Calculated properties

At the DFT (r2SCAN) level, tetragonal Sc2As [P4/nmm] (species: O2) shows an energy given off on taking up O2 of 12.85 eV per molecule and a mass that the first step takes up as O2 of 4.9 %.
At the DFT (r2SCAN) level, rhombohedral La11ScZn12Si12 [R32] shows a volume of 22.2 Å³ per atom.
At the r2SCAN+rVV10 level, monoclinic AlNbCl8 [C2/m] shows a density of 2.53 g/cm³, an energy above competing phases of 19 meV/atom and a cohesive energy of 3.77 eV/atom.
At the hybrid DFT (HSE06) level, tetragonal Ba2Sr4Al3Sb3O18 [I4/mmm] shows a calculated band gap of 3.79 eV.
According to r2SCAN+U, Ca4Ni3Sc(P2O7)4 [P1] has a volume of 11.5 Å³ per atom.
At the DFT (r2SCAN) level, orthorhombic NbAs (niobium arsenide) [Pmmn] shows a bulk modulus of 168 GPa. As measured, NbAs (tetragonal, I41md) has a bulk modulus of 179.6 GPa (powder, 300 K, high-pressure XRD).
According to r2SCAN+rVV10, monoclinic GeTe2 (germanium ditelluride) [P2_1/c] has a volume of 33.9 Å³ per atom.
According to DFT (r2SCAN), tetragonal RhNbO4 [P-42_1m] has a density of 6.43 g/cm³, an energy above competing phases of -25 meV/atom and a cohesive energy of 5.93 eV/atom.
According to DFT (r2SCAN), tetragonal Ti3WGe4Sb2Te2 [P4mm] has a bulk modulus of 110 GPa.
At the DFT (r2SCAN) level, orthorhombic Fe7N2 [C222_1] shows a net magnetic moment of 2.00 μB per atom.
According to DFT (PBEsol), hexagonal Mg32TeSe25S6(10-10) surface [P-6m2] has a surface energy of 0.64 J/m².
At the r2SCAN+rVV10 level, trigonal TaMoTeF15 [P-3] shows a bulk modulus of 13 GPa.
According to DFT (r2SCAN), trigonal Ti3Sn2C2(0001) surface [P-3m1] has a surface energy of 0.67 J/m².
According to DFT (r2SCAN), the (001) surface of Au2NiAl [P4mm] has an adsorption energy of F by r2SCAN of 0.47 eV.
According to r2SCAN+U+rVV10, with HSE06's ε∞, triclinic CuSeO4 (copper selenate) [P-1] has a static dielectric constant of 8.3.
At the the study of a defect in HSE06 (with r2SCAN's lattice and size correction) level, substitutional tin on the scandium site in orthorhombic YScWN4 [Pnma] shows a Sn's donor level below the conduction-band bottom, by HSE06 of 0.81 eV, a defect's acceptor level by HSE06, above the valence-band top of 2.35 eV and a defect's deepest level by HSE06, from the nearer band edge of 0.81 eV.
At the DFT (r2SCAN) level, monoclinic Cu2SiO3 [C2/c] shows a net magnetic moment of 0.00 μB per atom.
At the DFT (r2SCAN) level, cubic Cu3PaSe4 [P-43m] shows a net magnetic moment of 0.00 μB per atom.
At the DFT (r2SCAN) level, the (1 3 1) surface of orthorhombic CaSc2O4 (calcium scandate) [Cmcm] shows a surface energy of 1.28 J/m².
According to DFT (PBEsol), tetragonal Ti4CuAu3 [P4mm] has a volume of 15.8 Å³ per atom.
According to DFT (r2SCAN), Ti4AlC2Cl [P63/mmc] has a density of 4.21 g/cm³, an energy above competing phases of 96 meV/atom, a cohesive energy of 5.80 eV/atom and a states at Fermi level of 0.58 per eV per atom.
According to RPBE, monoclinic Sc4V6C9 [Cm] (compare: mixture) has a volume in RPBE of 10.88 Å³ per atom and a formation energy in RPBE of -0.422 eV per atom.
According to DD-RSH-CAM with spin-orbit coupling, rhombohedral BiAlO3 [R-3] has a calculated excess of the least direct gap over the band gap by DD-RSH-CAM of 0.64 eV.
At the r2SCAN+rVV10 level, cubic Sr7PbS8 [Fm-3m] shows a shear modulus of 35 GPa and a Young's modulus of 87 GPa.
According to hybrid DFT (HSE06), cubic CdTe2 [Pa-3] has a calculated band gap of 1.07 eV. Measurements on CdTe2 (Pa-3) find a band gap of 1.08 eV (film, indirect gap).
According to DFT (PBEsol), monoclinic Ni9Pd2B10 [C2/m] has a net magnetic moment of 0.00 μB per atom.
At the r2SCAN+rVV10 level, trigonal SrCu2GeSe4 [P3_121] shows a volume of 23.7 Å³ per atom.
At the DFT (r2SCAN) level, SrPt2Si [P63/mmc] shows a net magnetic moment of 0.00 μB per atom.
According to DFT (r2SCAN), In2W3O12 [Ia-3d] has a formation energy of -2.12 eV per atom.
According to DFT (r2SCAN), tetragonal ScW2Mo [P4/nmm] has a net magnetic moment of 0.00 μB per atom.
According to r2SCAN+rVV10, hexagonal Ni4GeAs3 [P6_3/mmc] has a density of 8.00 g/cm³, an energy above competing phases of 7 meV/atom, a cohesive energy of 4.41 eV/atom and a states at Fermi level of 0.44 per eV per atom.
At the r2SCAN+rVV10 level, rhombohedral Ba3La5Ga12 [R-3m] shows a largest atomic moment of 0.12 μB, a magnetisation of 0.01 T and a size of the spin polarisation at Fermi level of 6 %.